Relaxed structures from a DFT study of Nb on Pb's site in PbZrO3 (Pbam)

They can include metastable forms and reference structures, such as a clean host or a free molecule. Learned potentials proposed many of the starting structures, and made any amorphous part.

A periodic cell (NbO96Pb31Zr32, charge -5), relaxed in r2SCAN:
160
Lattice="0 11.8259 -8.2202 0 -11.8259 -8.2202 -11.8314 0 -8.2202" pbc="T T T"
O -8.867 -0.018 -22.542
O -10.599 -1.734 -20.551
Nb -11.569 2.649 -20.548
O -5.956 -0.041 -18.905
O -8.89 -0.001 -18.56
Zr -10.368 4.432 -18.573
Zr -10.425 -7.385 -18.49
Zr -10.297 -1.465 -18.525
Zr -7.478 1.461 -18.501
O -9.01 -3.057 -18.357
O -11.54 6.169 -18.353
O -6.051 -2.882 -18.277
O -11.485 2.615 -18.289
O -5.729 2.808 -18.273
O -8.675 3.062 -18.125
Pb -7.675 -7.443 -16.454
Pb -7.144 -1.527 -16.494
O -4.789 -1.151 -16.457
O -7.701 7.124 -16.46
Pb -10.231 7.339 -16.533
Pb -10.575 -10.352 -16.416
O -10.07 -7.086 -16.45
O -7.7 -4.722 -16.423
Pb -10.206 -4.454 -16.39
O -10.584 -1.193 -16.419
O -7.108 1.074 -16.437
Pb -10.566 1.468 -16.446
Pb -4.647 1.547 -16.385
Pb -7.665 4.375 -16.417
O -10.063 4.76 -16.431
Pb -1.191 -1.439 -16.264
O -8.696 -8.779 -14.754
O -2.925 2.993 -14.804
O -5.778 2.842 -14.719
O -11.514 -9.187 -14.585
O -3.088 -3.057 -14.576
O -6.164 -2.753 -14.573
O -11.644 2.823 -14.621
O -8.69 3.07 -14.637
O -11.57 -5.679 -14.516
O -9.119 -3.164 -14.546
O -9.022 8.755 -14.461
Zr -7.475 -10.357 -14.385
Zr -4.509 -7.383 -14.376
Zr -7.334 -4.447 -14.399
Zr -10.323 -1.485 -14.391
Zr -4.368 -1.475 -14.409
O -3.034 0.025 -14.38
Zr -7.445 1.452 -14.391
Zr -1.517 1.545 -14.372
Zr -10.412 4.429 -14.386
O -6.005 5.837 -14.353
Zr -7.365 7.364 -14.408
Zr -10.291 10.361 -14.363
Zr -10.376 -7.388 -14.301
O -0.188 -0.234 -14.331
Zr -4.484 4.429 -14.349
O -3.193 6.128 -14.296
O -5.868 -5.865 -14.203
O -8.833 -0.055 -14.215
O -8.759 -5.99 -13.993
O -2.955 -5.933 -14.001
O -11.798 0.024 -14.016
O -5.891 0.045 -13.97
O -8.911 5.923 -14.01
Pb -4.065 -4.432 -12.356
Pb -7.067 -1.504 -12.355
Pb -10.007 7.409 -12.374
Pb -4.129 7.39 -12.365
Pb -7.046 10.317 -12.354
Pb -4.784 -10.383 -12.318
O -7.254 -10 -12.331
O -9.793 -7.939 -12.328
O -4.276 -7.776 -12.334
Pb -7.562 -7.345 -12.326
Pb -1.775 -7.339 -12.322
Pb -9.975 -4.344 -12.322
O -1.598 -4.151 -12.336
O -7.541 -4.071 -12.332
O -10.516 -1.854 -12.335
O -4.567 -1.783 -12.334
Pb -1.205 -1.22 -12.342
O -1.391 1.171 -12.334
Pb -4.755 1.398 -12.308
Pb -10.679 1.469 -12.307
O -7.225 1.871 -12.333
O -10.206 4.066 -12.329
O -4.561 4.167 -12.331
Pb -7.677 4.441 -12.289
Pb -1.332 4.674 -12.284
O -7.48 7.65 -12.33
O -4.574 9.966 -12.335
O -8.765 -5.984 -10.674
O -2.967 -5.923 -10.671
O -5.909 0.034 -10.692
O -11.816 0.006 -10.647
O -8.937 5.938 -10.65
O -5.884 -5.883 -10.453
O -8.866 -0.031 -10.455
O -0.077 -5.996 -10.406
O -3.251 6.174 -10.367
Zr -1.522 -10.365 -10.279
Zr -4.504 -7.377 -10.292
Zr -7.328 -4.443 -10.265
Zr -1.422 -4.427 -10.282
Zr -10.324 -1.493 -10.274
Zr -4.371 -1.48 -10.262
O -0.21 -0.25 -10.339
O -3.062 0.049 -10.293
Zr -7.452 1.446 -10.268
Zr -1.509 1.55 -10.294
Zr -4.49 4.438 -10.31
O -6.061 5.787 -10.32
Zr -1.405 7.334 -10.318
Zr -7.37 7.369 -10.265
Zr -4.362 10.353 -10.271
O -9.123 -3.172 -10.141
O -3.075 -3.041 -10.08
O -6.149 -2.766 -10.079
O -11.615 2.792 -10.058
O -8.663 3.1 -10.059
O -0.215 9.003 -10.126
O -2.741 -8.707 -10.047
O -5.758 2.818 -9.972
O -3.06 8.847 -10.001
O -0.053 -2.988 -9.935
O -2.921 2.999 -9.851
Pb -1.196 -1.428 -8.411
Pb -4.139 7.348 -8.406
O -1.179 -10.636 -8.26
Pb -1.783 -7.446 -8.267
O -4.153 -7.06 -8.269
Pb -4.629 1.551 -8.29
O -1.772 -4.778 -8.223
Pb -7.138 -1.527 -8.174
O -10.574 -1.207 -8.248
O -4.79 -1.147 -8.209
O -7.115 1.079 -8.23
O -1.18 1.186 -8.184
Pb -1.783 4.36 -8.158
O -4.159 4.769 -8.179
O -1.765 7.042 -8.231
Pb -4.137 -4.492 -8.047
O -0.068 8.854 -6.503
O -3.091 -3.004 -6.434
O -6.076 -2.851 -6.374
O -5.748 2.822 -6.399
O -2.759 3.102 -6.405
O -0.217 -2.81 -6.346
Zr -4.358 -1.46 -6.179
Zr -1.513 1.457 -6.159
Zr -1.415 7.39 -6.175
Zr -1.389 -4.473 -6.147
O -2.991 0.047 -5.987
O -0.038 5.856 -6.028
O -5.947 -0.033 -5.757
O -1.753 -3.934 -4.121
Pb -1.19 -1.526 -4.098
O -1.29 1.855 -4.109
O -3.006 0.059 -2.24

A periodic cell (NbO96Pb31Zr32, charge -4, atomic moments summing to 0.8 μB), relaxed in r2SCAN:
160
Lattice="0 11.8259 -8.2202 0 -11.8259 -8.2202 -11.8314 0 -8.2202" pbc="T T T"
O -8.863 -0.013 -22.547
O -10.582 -1.748 -20.548
Nb -11.537 2.588 -20.54
O -5.954 -0.029 -18.907
O -8.876 -0.011 -18.579
Zr -10.396 4.423 -18.578
Zr -10.421 -7.375 -18.492
Zr -10.301 -1.444 -18.527
Zr -7.478 1.467 -18.498
O -11.576 6.156 -18.397
O -9.038 -3.073 -18.276
O -6.059 -2.87 -18.273
O -11.546 2.633 -18.286
O -5.741 2.818 -18.268
O -8.696 3.068 -18.156
Pb -7.658 -7.417 -16.467
Pb -10.128 -4.341 -16.474
Pb -7.145 -1.518 -16.474
O -4.784 -1.136 -16.456
O -7.709 7.117 -16.46
Pb -10.227 7.331 -16.537
Pb -10.586 -10.359 -16.424
O -10.081 -7.068 -16.444
O -7.688 -4.729 -16.436
O -10.582 -1.177 -16.416
O -7.119 1.09 -16.44
Pb -10.575 1.479 -16.433
Pb -4.643 1.55 -16.385
Pb -7.673 4.384 -16.435
O -10.084 4.759 -16.434
Pb -1.204 -1.412 -16.251
O -2.925 3.007 -14.806
O -8.667 -8.754 -14.748
O -5.777 2.844 -14.722
O -11.52 -9.154 -14.577
O -9.067 -3.104 -14.586
O -3.078 -3.044 -14.603
O -6.137 -2.768 -14.585
O -11.623 2.795 -14.614
O -8.689 3.084 -14.646
O -9.029 8.758 -14.49
Zr -7.476 -10.356 -14.373
Zr -4.505 -7.388 -14.382
Zr -7.332 -4.437 -14.401
Zr -10.304 -1.466 -14.384
Zr -4.363 -1.466 -14.404
O -3.024 0.029 -14.372
Zr -7.438 1.468 -14.393
Zr -10.413 4.429 -14.385
Zr -4.491 4.438 -14.357
Zr -7.373 7.371 -14.41
Zr -10.288 10.365 -14.366
Zr -10.351 -7.394 -14.35
O -0.18 -0.213 -14.3
Zr -1.514 1.563 -14.347
O -6.018 5.843 -14.344
O -3.191 6.128 -14.283
O -11.829 -5.923 -14.238
O -5.901 -5.898 -14.232
O -8.855 -0.012 -14.212
O -8.818 -5.938 -14.026
O -2.979 -5.908 -14.007
O -5.906 0.034 -13.974
O -8.924 5.931 -14.011
O -9.854 -7.875 -12.353
Pb -4.074 -4.445 -12.364
Pb -7.058 -1.477 -12.367
Pb -1.21 -1.231 -12.365
Pb -10.019 7.398 -12.383
Pb -4.127 7.362 -12.353
Pb -4.78 -10.371 -12.328
O -7.266 -9.981 -12.331
O -4.293 -7.761 -12.337
Pb -1.783 -7.351 -12.341
Pb -7.581 -7.343 -12.319
Pb -9.972 -4.358 -12.31
O -7.538 -4.082 -12.336
O -1.609 -4.128 -12.338
O -10.516 -1.852 -12.336
O -4.556 -1.783 -12.328
O -1.43 1.181 -12.302
Pb -4.754 1.409 -12.279
Pb -10.674 1.487 -12.307
O -7.232 1.88 -12.332
O -10.21 4.065 -12.329
O -4.569 4.175 -12.341
Pb -7.676 4.451 -12.302
Pb -1.43 4.627 -12.292
O -7.51 7.677 -12.329
O -4.576 9.962 -12.33
Pb -7.049 10.335 -12.345
O -8.792 -5.966 -10.669
O -2.984 -5.899 -10.67
O -5.932 0.014 -10.701
O -8.94 5.948 -10.647
O -5.905 -5.896 -10.457
O -0.076 -5.996 -10.428
O -8.883 -0.004 -10.439
O -3.247 6.182 -10.37
Zr -1.524 -10.352 -10.271
Zr -4.507 -7.377 -10.294
Zr -7.33 -4.443 -10.267
Zr -1.421 -4.433 -10.293
Zr -10.32 -1.486 -10.273
Zr -4.381 -1.492 -10.256
O -0.212 -0.268 -10.34
O -3.106 0.076 -10.261
Zr -7.451 1.45 -10.275
Zr -1.521 1.481 -10.256
Zr -4.48 4.435 -10.314
O -6.058 5.796 -10.338
Zr -7.355 7.37 -10.277
Zr -1.413 7.367 -10.304
Zr -4.365 10.364 -10.268
O -2.75 -8.704 -10.053
O -9.12 -3.162 -10.138
O -6.136 -2.78 -10.053
O -11.597 2.783 -10.065
O -8.646 3.116 -10.05
O -2.768 3.131 -10.07
O -0.214 9.016 -10.111
O -3.059 -3.023 -10.05
O -5.709 2.788 -10.006
O -3.06 8.855 -9.975
O -0.041 -2.999 -9.913
Pb -1.182 -1.48 -8.377
Pb -4.134 7.356 -8.391
O -1.172 -10.625 -8.251
Pb -1.781 -7.439 -8.262
O -4.157 -7.044 -8.271
O -1.758 -4.794 -8.23
Pb -7.142 -1.533 -8.172
O -10.584 -1.185 -8.246
O -4.801 -1.114 -8.199
O -7.078 1.094 -8.228
O -1.207 1.179 -8.169
Pb -4.678 1.507 -8.247
Pb -1.76 4.376 -8.166
O -4.14 4.71 -8.197
O -1.761 7.017 -8.225
Pb -4.144 -4.499 -8.062
O -0.071 8.867 -6.492
O -3.072 -2.985 -6.449
O -6.074 -2.853 -6.384
O -0.147 -2.873 -6.4
O -5.726 2.799 -6.382
O -2.729 3.13 -6.365
Zr -1.412 -4.432 -6.174
Zr -4.364 -1.462 -6.166
Zr -1.417 7.398 -6.173
Zr -1.526 1.456 -6.146
O -3.021 0.067 -5.966
O -0.054 5.845 -6.022
O -0.004 -0.009 -5.786
O -5.95 -0.03 -5.749
O -1.731 -3.997 -4.124
Pb -1.174 -1.484 -4.059
O -1.29 1.859 -4.102
O 0 -0.003 -2.435
O -2.993 0.053 -2.245

A periodic cell (NbO48Pb15Zr16, charge +3), relaxed in r2SCAN with forces of up to 0.20 eV/Å left:
80
Lattice="-5.9157 0 8.2202 5.9157 0 8.2202 0 11.8259 0" pbc="T T T"
Zr -1.401 7.386 2.034
O -0.276 9.139 1.954
Zr 1.458 4.416 2.058
O 0.052 2.88 2.255
O 0.061 5.949 2.292
O 0.33 0.416 2.76
O -1.437 1.883 4.123
Nb 0.487 1.876 4.122
O 1.66 3.477 4.123
Pb -1.803 4.639 4.12
Pb 1.712 7.411 4.114
O -1.658 7.726 4.121
O 1.352 9.964 4.122
Pb -1.156 10.171 4.122
O 0.343 0.421 5.484
O 2.969 5.795 5.691
O -2.914 5.867 5.873
O 0.063 5.952 5.943
O 0.047 2.882 5.994
Zr 4.365 1.477 6.146
Zr 1.573 10.399 6.128
O -2.814 11.691 6.117
O 3.161 11.662 6.142
Zr 1.46 4.424 6.175
Zr -1.402 7.387 6.205
Zr -4.39 10.34 6.18
Zr -1.615 1.461 6.279
O -0.277 9.143 6.293
O -3.185 8.674 6.39
O 2.704 8.711 6.408
O -2.9 2.97 6.498
O 3.071 3.005 6.553
Pb -4.688 1.416 8.018
Pb 4.635 10.291 8.145
O -1.111 1.155 8.205
Pb -1.79 4.379 8.219
Pb 4.139 4.364 8.206
O 1.69 4.765 8.19
O 4.128 7.08 8.21
Pb -4.196 7.467 8.208
Pb 1.732 7.459 8.246
O 1.141 10.692 8.188
O 4.792 1.149 8.258
O -4.206 4.769 8.27
O -1.785 7.071 8.252
Pb -1.283 10.299 8.293
O -4.766 10.672 8.275
Pb 1.26 1.453 8.367
O -2.803 3.045 9.941
O 3.04 2.987 9.95
O 0.152 2.843 10.077
O -3.214 8.711 10.065
O 2.73 8.681 10.072
O -0.233 9.025 10.122
Zr 4.308 1.465 10.18
Zr -1.55 1.478 10.299
Zr 1.398 4.462 10.289
Zr -1.464 7.384 10.31
Zr 1.531 10.345 10.264
Zr -4.352 10.402 10.327
O -2.758 11.661 10.343
O 3.063 11.728 10.356
O -0.062 5.892 10.5
O 0.125 0.084 10.569
O 2.986 5.878 10.596
O -2.963 5.809 10.784
Pb 1.151 1.485 12.304
O -1.321 1.749 12.339
O 1.613 4.106 12.34
Pb -1.597 4.51 12.318
Pb 1.793 7.46 12.341
O -1.677 7.809 12.34
O 1.356 10.039 12.341
Pb -1.17 10.326 12.272
O 0.186 0.152 14.176
O -0.032 5.928 14.182
Zr 1.388 4.464 14.384
Zr -1.455 7.394 14.364
O 0.089 2.907 14.643
O -0.217 9.022 14.586

A periodic cell (NbO48Pb15Zr16, charge +3), relaxed in r2SCAN:
80
Lattice="-5.9157 0 8.2202 5.9157 0 8.2202 0 11.8259 0" pbc="T T T"
O -0.01 3.003 1.571
O -0.217 9.143 1.929
Zr -1.366 7.336 2.063
O 0.077 5.911 2.378
O 0.203 0.357 2.666
Nb 1.424 0.908 4.108
O -1.681 1.935 4.11
O 1.516 2.731 4.103
Pb -1.735 4.449 4.108
Pb 1.749 7.244 4.111
O -1.619 7.787 4.112
Pb -1.258 10.203 4.114
O 1.265 10.2 4.11
O 2.784 0.212 5.543
O 0.204 0.357 5.551
O 2.923 5.829 5.651
O -2.916 5.92 5.839
O 0.082 5.917 5.842
Zr -1.554 1.529 6.13
Zr 4.405 1.515 6.144
O -2.865 11.77 6.085
Zr -1.366 7.334 6.161
Zr 1.531 10.293 6.158
Zr -4.352 10.378 6.179
Zr 1.479 4.371 6.299
O -0.223 9.147 6.291
O -3.118 8.731 6.36
O 2.829 8.811 6.381
O -2.853 3.069 6.514
O -0.013 3.006 6.638
O 3.105 3.063 6.553
Pb -4.111 7.46 8.126
O -1.225 1.04 8.245
O 4.686 1.034 8.197
Pb -4.733 1.534 8.183
Pb -1.592 4.319 8.176
O -4.255 4.869 8.236
O 1.652 4.867 8.207
O -1.724 7.114 8.216
O 4.197 7.121 8.226
Pb -1.223 10.295 8.248
Pb 4.692 10.285 8.194
O 1.199 10.71 8.16
Pb 1.188 1.535 8.253
Pb 4.333 4.318 8.26
Pb 1.807 7.462 8.322
O -4.712 10.702 8.279
O -2.805 3.066 9.891
O 3.074 3.081 9.93
O 0.137 2.863 10.006
O -0.111 8.945 10.036
Zr -4.437 4.369 10.146
O 2.809 8.745 10.073
O -3.084 8.808 10.061
Zr -1.511 1.514 10.298
Zr 4.36 1.529 10.308
Zr 1.464 4.455 10.284
Zr -1.399 7.395 10.297
Zr -4.382 10.29 10.283
Zr 1.561 10.376 10.264
O 3.025 11.794 10.357
O -0.034 5.871 10.515
O 2.991 5.931 10.601
O -0.033 11.797 10.599
O -2.997 5.827 10.796
O -3.132 0.212 10.896
Pb 1.215 1.467 12.32
O -1.207 1.896 12.332
O 1.635 4.057 12.331
Pb -1.466 4.612 12.327
Pb 1.813 7.472 12.34
O -1.578 7.727 12.33
O 1.386 10.051 12.331
Pb -1.124 10.363 12.338
O -0.022 5.884 14.146
O -0.023 11.806 14.066
Zr 1.464 4.452 14.377
Zr -1.4 7.394 14.364
O -0.121 8.956 14.617
O 0.121 2.878 14.671

A periodic cell (NbO48Pb15Zr16, charge +3), relaxed in r2SCAN with forces of up to 0.24 eV/Å left:
80
Lattice="-5.9157 0 8.2202 5.9157 0 8.2202 0 11.8259 0" pbc="T T T"
O -0.274 9.129 1.924
O 0.061 2.848 2.036
Zr 1.416 4.431 2.027
Zr -1.434 7.403 2.004
O 0.001 5.932 2.3
O 0.295 0.412 2.729
Nb 0.47 1.8 4.091
O -1.412 1.937 4.093
O 1.522 3.467 4.094
Pb -1.793 4.703 4.067
Pb 1.7 7.395 4.117
O -1.697 7.727 4.099
O 1.326 9.974 4.098
Pb -1.19 10.162 4.098
O 0.391 0.444 5.457
O 2.95 5.788 5.685
O -2.915 5.841 5.857
O 0.038 5.965 5.886
O -2.772 11.669 6.042
Zr 4.367 1.491 6.119
O 0.01 2.879 6.112
Zr 1.576 10.389 6.108
O 3.171 11.645 6.071
Zr 1.419 4.423 6.15
Zr -1.426 7.396 6.184
Zr -4.382 10.389 6.172
Zr -1.66 1.512 6.276
O -3.232 8.652 6.343
O -0.301 9.152 6.274
O 2.682 8.699 6.376
O -2.976 2.95 6.5
O 3.018 2.976 6.519
Pb 4.126 4.393 8.139
Pb 4.632 10.294 8.133
O -1.152 1.13 8.184
O 4.757 1.082 8.224
Pb -4.717 1.533 8.168
Pb 1.235 1.534 8.231
Pb -1.799 4.44 8.211
O 1.64 4.756 8.159
O -1.817 7.05 8.22
O 4.123 7.085 8.187
Pb -4.224 7.465 8.175
Pb 1.709 7.468 8.246
O -4.778 10.693 8.242
O 1.136 10.72 8.154
O -4.227 4.786 8.25
Pb -1.27 10.319 8.276
O 3.021 3.008 9.909
O 0.168 2.808 10.043
O -2.805 3.079 9.957
O -3.193 8.733 10.022
O 2.738 8.708 10.024
O -0.179 8.963 10.026
Zr 4.269 1.489 10.13
Zr 1.511 10.356 10.243
Zr -1.56 1.482 10.277
Zr 1.381 4.468 10.26
Zr -1.476 7.413 10.288
Zr -4.35 10.385 10.303
O -2.836 11.729 10.323
O -0.144 5.833 10.441
O 3.032 11.75 10.38
O 0.057 0.03 10.597
O 2.95 5.888 10.556
O -3.015 5.83 10.761
Pb 1.147 1.476 12.23
Pb -1.61 4.532 12.229
O -1.325 1.791 12.316
O 1.549 4.104 12.316
O -1.672 7.773 12.314
O 1.375 10.007 12.317
Pb 1.75 7.516 12.373
Pb -1.165 10.389 12.375
O 0.13 0.097 14.039
O -0.023 5.952 14.196
Zr 1.37 4.46 14.349
Zr -1.468 7.394 14.341
O -0.242 9.041 14.538
O 0.051 2.913 14.704

A periodic cell (NbO48Pb15Zr16, charge -1), relaxed in r2SCAN with forces of up to 0.16 eV/Å left:
80
Lattice="-5.9157 0 8.2202 5.9157 0 8.2202 0 11.8259 0" pbc="T T T"
O -0.004 3.026 1.638
O -0.29 9.092 1.901
O 0.211 0.288 2.022
Zr 1.413 4.399 2.084
Zr -1.429 7.344 2.079
Zr 1.417 10.322 2.096
O 0.094 6.01 2.236
Nb 0.906 0.308 4.028
O -0.938 1.523 4.097
O 1.614 4.146 4.123
Pb 1.768 7.278 4.059
O -1.591 7.638 4.129
Pb -1.492 10.348 4.054
Pb -1.858 4.518 4.162
O 1.625 10.041 4.183
O 2.837 0.086 5.811
O -2.939 5.875 5.792
O 2.913 5.979 5.81
O -2.887 11.796 5.934
O 0.001 5.914 6.027
O 0.161 0.123 6.073
Zr 4.287 1.461 6.146
Zr -1.473 1.467 6.157
Zr 1.398 4.405 6.161
Zr -1.423 7.364 6.173
Zr 1.519 10.291 6.224
Zr -4.37 10.364 6.156
O -2.777 3.053 6.302
O 3.143 3.156 6.369
O -3.153 8.701 6.38
O -0.172 9.01 6.393
O 0.053 2.944 6.614
O 2.892 8.805 6.589
O 4.561 1.187 8.192
Pb 1.106 1.484 8.232
Pb -1.736 4.332 8.214
O -4.138 4.783 8.221
O 1.776 4.777 8.244
O -1.76 7.06 8.23
Pb -4.146 7.462 8.242
Pb -1.199 10.271 8.237
Pb 4.717 10.302 8.162
O -4.644 10.633 8.185
O -1.324 1.109 8.263
Pb -4.773 1.486 8.291
Pb 4.173 4.359 8.253
O 4.158 7.017 8.264
Pb 1.754 7.408 8.256
O 1.235 10.653 8.302
O 0.064 2.891 10.013
O -2.834 3.086 10.022
O -3.128 8.729 10.039
O 3.066 3.034 10.127
O 2.696 8.658 10.128
O -0.213 9.031 10.053
Zr -1.63 1.45 10.339
Zr 4.399 1.507 10.277
Zr 1.378 4.423 10.281
Zr -1.433 7.388 10.293
Zr 1.52 10.368 10.335
O 0.057 5.984 10.432
O 3.089 11.727 10.521
O -0.026 0.035 10.597
O -2.948 5.933 10.68
O 3.002 5.858 10.674
O -3.133 0.14 10.826
O -1.263 1.901 12.342
O 1.574 4.094 12.344
Pb 1.774 7.404 12.314
Pb -1.278 10.313 12.338
Pb 1.081 1.538 12.425
Pb -1.826 4.45 12.403
O -1.605 7.779 12.361
O 1.2 9.977 12.351
O -0.035 0.013 14.103
O -0.026 5.9 14.263
Zr 1.391 4.438 14.422
Zr -1.432 7.384 14.409
O 0.144 2.836 14.606
O -0.162 8.984 14.669

A periodic cell (NbO48Pb15Zr16, charge -2, atomic moments summing to 0.8 μB), relaxed in r2SCAN with forces of up to 0.20 eV/Å left:
80
Lattice="-5.9157 0 8.2202 5.9157 0 8.2202 0 11.8259 0" pbc="T T T"
O 0.046 2.911 1.644
O -0.249 9.024 1.87
Zr -1.404 7.318 2.04
Zr -1.445 1.437 2.076
Zr 1.462 4.348 2.13
O 0.059 5.89 2.269
O 0.037 11.818 2.261
Pb -1.194 10.368 3.927
O 1.338 9.93 4.047
O -1.739 1.792 4.065
O 1.745 3.749 4.119
Pb 1.791 7.405 4.087
O -1.677 7.757 4.084
Pb -1.687 4.38 4.156
Nb 1.511 1.777 5.535
O 2.927 0.027 5.724
O 0.147 0.156 5.679
O 2.988 5.924 5.703
O -2.816 5.757 5.86
O 0.107 6.088 5.865
O -0.189 3.192 5.993
Zr -1.465 1.499 6.116
Zr -1.402 7.397 6.13
Zr -4.345 10.359 6.133
Zr 1.522 10.355 6.063
O -2.867 11.738 6.089
Zr 1.453 4.503 6.199
O 3.161 3.131 6.28
O 2.759 8.732 6.314
O -3.184 8.658 6.361
O -0.218 9.084 6.354
O -2.968 2.91 6.595
O -1.091 1.142 8.193
O 4.498 1.115 8.169
Pb -4.576 1.627 8.158
Pb -1.803 4.352 8.18
O 1.72 4.811 8.207
O -1.762 7.069 8.193
O 4.159 7.104 8.203
Pb -4.168 7.455 8.208
Pb 1.737 7.465 8.216
Pb -1.227 10.356 8.203
O -4.703 10.54 8.196
O 1.26 10.636 8.151
Pb 4.253 4.287 8.29
O -4.179 4.798 8.251
Pb 4.754 10.323 8.258
Pb 1.458 1.412 8.435
O -2.896 2.921 9.842
O 3.097 3.057 9.928
O -3.168 8.675 10.029
O -0.182 8.998 9.986
O 0.09 2.945 10.068
O 2.701 8.643 10.078
Zr -1.494 1.468 10.24
Zr 1.551 10.381 10.233
Zr 1.446 4.455 10.277
Zr -1.408 7.372 10.254
Zr -4.338 10.406 10.27
O -2.808 11.707 10.306
O 0.111 6.016 10.403
O 3.187 11.56 10.485
O -2.882 5.773 10.64
O 3.022 5.867 10.601
O 0.008 11.763 10.679
Pb 1.801 7.472 12.231
Pb 1.242 1.515 12.267
O -1.237 1.839 12.28
O 1.648 4.04 12.346
O -1.591 7.734 12.292
O 1.38 9.955 12.3
Pb -1.16 10.38 12.323
Pb -1.744 4.433 12.409
O 0.042 11.823 14.02
O 0.034 5.936 14.232
Zr -1.495 1.462 14.346
Zr 1.442 4.458 14.393
Zr -1.405 7.397 14.356
O -0.187 9.008 14.55
O 0.114 2.887 14.7

A periodic cell (NbO48Pb15Zr16, charge -2, atomic moments summing to 0.8 μB), relaxed in r2SCAN with forces of up to 0.29 eV/Å left:
80
Lattice="-5.9157 0 8.2202 5.9157 0 8.2202 0 11.8259 0" pbc="T T T"
O -0.21 9.083 1.817
Zr 1.448 4.537 2.024
Zr -1.436 1.515 2.087
O -0.114 3.162 2.089
Zr -1.414 7.414 2.075
Zr 1.499 10.359 2.128
O 0.095 6.098 2.304
O 0.093 0.1 2.575
Nb 1.528 1.733 2.66
O -1.703 1.833 4.128
O 1.695 3.841 4.093
Pb -1.764 4.383 4.134
Pb 1.787 7.421 4.136
O -1.662 7.786 4.121
O 1.341 9.932 4.154
Pb -1.212 10.456 4.223
O 3.016 5.813 5.803
O -2.933 5.917 5.783
O -2.79 11.632 5.896
O -0.01 11.808 5.935
O 0.012 5.88 5.967
Zr -1.459 1.462 6.129
Zr 1.439 4.369 6.092
Zr 1.562 10.421 6.149
O 3.087 11.736 6.109
Zr 4.422 1.484 6.174
Zr -1.411 7.358 6.156
Zr -4.368 10.382 6.169
O -2.773 3.154 6.4
O -3.19 8.688 6.382
O 2.751 8.709 6.409
O -0.205 8.998 6.398
O 0.059 2.903 6.567
O 3.006 2.939 6.587
Pb -4.472 1.399 8.004
Pb -1.67 4.333 8.136
O 4.815 1.136 8.23
O -1.48 1.169 8.244
Pb 4.134 4.343 8.219
O -4.169 4.799 8.219
O 1.718 4.812 8.189
O -1.777 7.068 8.222
O 4.158 7.086 8.229
Pb -4.18 7.467 8.213
Pb 1.749 7.468 8.215
Pb -1.153 10.334 8.168
Pb 4.669 10.361 8.201
O 1.212 10.614 8.228
Pb 1.363 1.644 8.272
O -4.665 10.713 8.253
O 2.975 2.957 9.85
O 0.123 2.882 9.975
O 2.752 8.719 10.037
O -3.155 8.753 10.068
O -0.186 9.013 10.053
O -2.77 3.182 10.181
Zr 1.437 4.472 10.246
Zr -1.528 1.49 10.292
Zr -1.419 7.412 10.287
Zr 1.559 10.376 10.285
O 0.001 5.933 10.433
O 3.011 11.788 10.388
O 0.01 0.017 10.62
O 3.023 5.851 10.606
O -3.017 0.036 10.691
O -2.951 5.968 10.727
Pb -1.756 4.439 12.235
Pb 1.249 1.479 12.297
O 1.634 4.058 12.307
O 1.342 9.978 12.335
Pb -1.164 10.389 12.339
O -1.264 1.866 12.363
Pb 1.801 7.41 12.381
O -1.612 7.768 12.351
O 0.011 11.805 13.958
O 0.114 6.052 14.229
Zr 1.416 4.462 14.375
Zr -1.419 7.385 14.394
O 0.01 3.03 14.618
O -0.202 9.038 14.649

A periodic cell (NbO48Pb15Zr16, charge -2, atomic moments summing to 0.8 μB), relaxed in r2SCAN with forces of up to 0.34 eV/Å left:
80
Lattice="-5.9157 0 8.2202 5.9157 0 8.2202 0 11.8259 0" pbc="T T T"
O 0.304 2.751 1.645
O -0.22 9.096 1.905
Zr 1.444 4.444 2.075
Zr -1.418 7.444 2.054
O -0.064 5.868 2.285
O 0.197 0.211 2.632
Nb 0.424 2.245 3.855
Pb -1.483 4.427 4.004
Pb 1.839 7.474 4.015
Pb -1.2 10.634 4.002
O -1.618 1.371 4.122
O 1.803 3.87 4.093
O -1.752 7.725 4.101
O 1.407 9.998 4.122
O 2.887 5.922 5.807
O -0.122 5.722 5.904
O -3.24 6.205 6.029
O -0.199 11.564 6.014
O 2.954 0.02 6.074
Zr -1.505 1.484 6.147
O 0.354 2.599 6.119
Zr 1.49 4.419 6.128
Zr -1.394 7.363 6.114
Zr 1.557 10.367 6.125
O -3.031 0.063 6.24
Zr 4.391 1.456 6.152
Zr -4.367 10.363 6.174
O -2.701 3.172 6.324
O 3.245 3.126 6.447
O 2.86 8.781 6.442
O -0.028 8.8 6.459
O -2.956 8.907 6.507
Pb -4.135 7.386 8.027
Pb -1.208 10.37 7.967
Pb -4.607 1.472 8.136
Pb 4.236 4.471 8.134
O 4.813 1.058 8.168
O -1.098 1.248 8.227
Pb 1.273 1.487 8.199
O 1.691 4.643 8.158
O -4.12 4.763 8.242
O -1.744 7.031 8.207
O 4.213 7.051 8.221
Pb 4.643 10.347 8.225
O 1.22 10.705 8.217
Pb -1.722 4.425 8.261
Pb 1.766 7.454 8.272
O -4.785 10.705 8.26
O 2.843 8.799 9.93
O -2.691 3.134 10.022
O 0.268 2.773 10.071
O 3.179 3.178 10.101
O -3.145 8.747 10.136
O -0.092 8.94 10.111
Zr 4.433 1.571 10.226
Zr -1.431 7.421 10.235
Zr 1.584 10.388 10.247
Zr -1.497 1.491 10.272
Zr 1.437 4.472 10.264
O -0.135 5.817 10.347
Zr -4.344 10.438 10.305
O 3.105 11.724 10.254
O -2.797 11.755 10.338
O 2.765 6.113 10.401
O 0.075 0.017 10.68
O -2.994 5.928 10.667
Pb -1.088 10.367 12.233
Pb 1.173 1.543 12.333
O -1.254 1.866 12.327
O 1.361 4.219 12.324
Pb -1.65 4.48 12.275
Pb 1.78 7.367 12.268
O -1.627 7.697 12.331
O 1.459 10.017 12.333
O -0.014 11.782 13.96
Zr 1.458 4.456 14.357
O -0.157 5.767 14.355
Zr -1.424 7.395 14.379
O 0.261 2.775 14.62
O -0.044 8.882 14.591
